Calculated properties

## ordered Mg0.5Hg0.5Se (P-4m2)
DFT (PBE) results
heat of formation: -0.69 eV per atom

## MoP4TaW2 (P-6m2)
r²SCAN+rVV10 results
DOS within ~0.4 eV of EF: 0.380 states/eV per atom

## Cd3Pd (Pm-3m)
DFT (PBE) results
density: 9.519 g/cm^3

## BaCaO6Ti2 (Pmm2)
DFT (PBE) results
static dielectric constant ε0: 46.8

## NiSb2Tl (P-4m2)
DFT (PBEsol) results
B0: 47 GPa

## Ge3Si3VW2 (Cm), biaxial ε∥ = -3%, (001) plane
DFT (PBEsol) results
longest Ge–neighbour distance in the first coordination sphere: 2.719 Å
lattice strain Δd/d0 of the (001) planes: 1.215 %

## CuInO8W2 (P2)
PBE+U results
volume: 12.3 A^3/atom
measured: CuInO8W2 (C2/c): volume = 11.68 Å³/atom (diffraction)

## KScNb2O6 (P4/mmm)
DFT-LDA results
DOS within ~0.2 eV of EF: 0.489 states/eV per atom

## ClO4ScY2 (P4/mmm)
SevenNet-0 (machine-learned potential) results
elastic stiffness c11: 166.0 GPa
elastic stiffness c12: 67.14 GPa
elastic stiffness c13: 14.65 GPa
elastic stiffness c33: 101.0 GPa
elastic stiffness c44: -17.75 GPa

## marcasite P2Ru
GW (G0W0@PBE) results
computed smallest direct gap: 1.431 eV

## CuGe3Te4 (Cmmm)
DFT (PBE) results
unit-cell parameter a: 8.260 Å
unit cell dimension b: 11.74 Å
unit-cell edge length c: 4.151 Å
density: 6.533 g/cm^3
mean nearest-neighbour distance: 2.892 Å
shortest Ge–neighbor distance in the first coordination shell: 2.929 Å

## Zn3SeTe2 (Immm)
DFT (PBEsol) results
volume: 21.3 A^3/atom

## Bi2FeMnO6 (R3), +2% biaxial strain parallel to (0001), zero out-of-plane strain
MACE-MPA-0 (machine-learned potential) results
energy difference ΔE with respect to the unstrained lattice: 6.495 meV atom⁻¹
direction-averaged in-plane stress σip (positive for tension): 4.047 GPa

## WHf2ZrS5Se3 (Pm)
r²SCAN+D3(BJ) results
DOS within ~0.4 eV of EF: 0.294 states/eV per atom

## Hf2N2O (Cmc2_1)
vdW-DF results
heat of formation: -2.32 eV per atom

## Ni2Si2Th (I4/mmm)
r2SCAN meta-GGA results
volume: 15.8 A^3/atom
measured: volume = 15.87 Å³/atom (diffraction)